First-principles data

crystal, symmetry, case, method, remark, result, lab value
MgCdZn2Te2S2, P2, -, r2SCAN, -, εs 9.5, -
Sb₂Se₂Te, R-3m, -1% [11-20] uniaxial strain, rVV10, -, E(ε) − E(0) 0.515 meV per atom; uniaxial stress (tension positive) -0.554 GPa, -
NbCoGa2, P4/mmm, -, r²SCAN+rVV10, -, calculated E_gap 0.00 eV, -
VNbMoP3, R3, +0.8% biaxial strain in the (0001) plane, r2SCAN, -, average volume per atom 14.8 Å3/atom, -
Na₈Se₃O, Pm-3m, -, PBEsol, doubtful, hole effective mass (harmonic mean over directions) 1.293 m₀, -
potassium silver antimonide K₃Ag₃Sb₂, R-3m, -, r2SCAN, -, average volume per atom 31.1 Å3/atom, -
intermetallic MoCr₇, I4/mmm, -, SCAN+rVV10, -, average volume per atom 11.7 Å3/atom, -
cesium calcium telluride Cs₂CaTe₂, Ibam, -, DD-PBE0, -, calculated minimum direct band gap 4.054 eV, -
KLuRuH6, F-43m, -, r2SCAN, -, calculated minimum direct band gap 2.780 eV, -
hafnium titanium oxide Hf₂Ti₂O, P4/mmm, -1% [110] uniaxial strain, PET-OMAD-S (machine-learned potential), without LO-TO splitting, highest-frequency Γ mode without LO–TO splitting 509 cm-1, -
intermetallic W₃Cu₂Al₃, P3m1, -, LDA, -, "near-Fermi-level density of states (DOS, window half-width ≈ 0.2 eV) 0.598 states/eV per atom", -
scandium zirconium tin carbide ScZrSnC, P-3m1, -, HSEsol, -, calculated E_gap 0.00 eV, -
cesium scandium cadmium bromide CsScCdBr₆, P312, -, MACE-MPA-0 (machine-learned potential), -, lowest zone-center optical phonon frequency (negative if imaginary) 34.31 cm-1, -
intermetallic LiMoOsAl, F-43m, "biaxial ε∥ = +1.2%, (001) plane", r²SCAN+SOC, -, average volume per atom 13.9 Å3/atom, -
cadmium aluminum sulfide CdAl₂S₄, R-3m, lattice fixed to that of MgAl₂S₄, r²SCAN+D3(BJ), -, lowest zone-center optical phonon frequency (negative if imaginary) 53.50 cm-1, -
BaSr₂ZrAl₂O₉, P-3m1, "biaxial ε∥ = +0.5%, (0001) plane", LDA, -, "near-Fermi-level density of states (DOS, window half-width ≈ 0.4 eV) 0.634 states/eV per atom", -
rubidium silicide RbSi, P3m1, -, LDA, doubtful: it includes the strain energy of another functional's geometry, heat of formation 0.05 eV atom⁻¹, -
cubic pyrochlore Ca₂Ta₂O₇, -, -, B3LYP+SOC, -, average volume per atom 13.2 Å3/atom, volume = 12.67 Å³/atom (diffraction)
MgHfF6, R-3, on the lattice of MgTiF6, LDA, doubtful: it relaxed to a cell whose proportions differ from the given one's by over 8%; without LO-TO splitting, highest-frequency Γ mode without LO–TO splitting 663 cm-1, -
Zr5VAu2, P-4m2, -, rev-vdW-DF2, not the ground state; doubtful: it includes the strain energy of another functional's geometry, heat of formation -0.28 eV atom⁻¹, -
CuAg2Al, I4/mmm, -, r2SCAN, -, lowest zone-center optical phonon frequency (negative if imaginary) 82.11 cm-1, -
BaSb, P-6m2, -, LDA, -, heat of formation -0.99 eV atom⁻¹, -
Ba2OsO6, P-3m1, -, r2SCAN, -, εs 22.1, -
lithium silver lead fluoride LiAgPbF₆, P312, -, r2SCAN, doubtful, hole effective mass (harmonic mean over directions) 5.053 m₀, -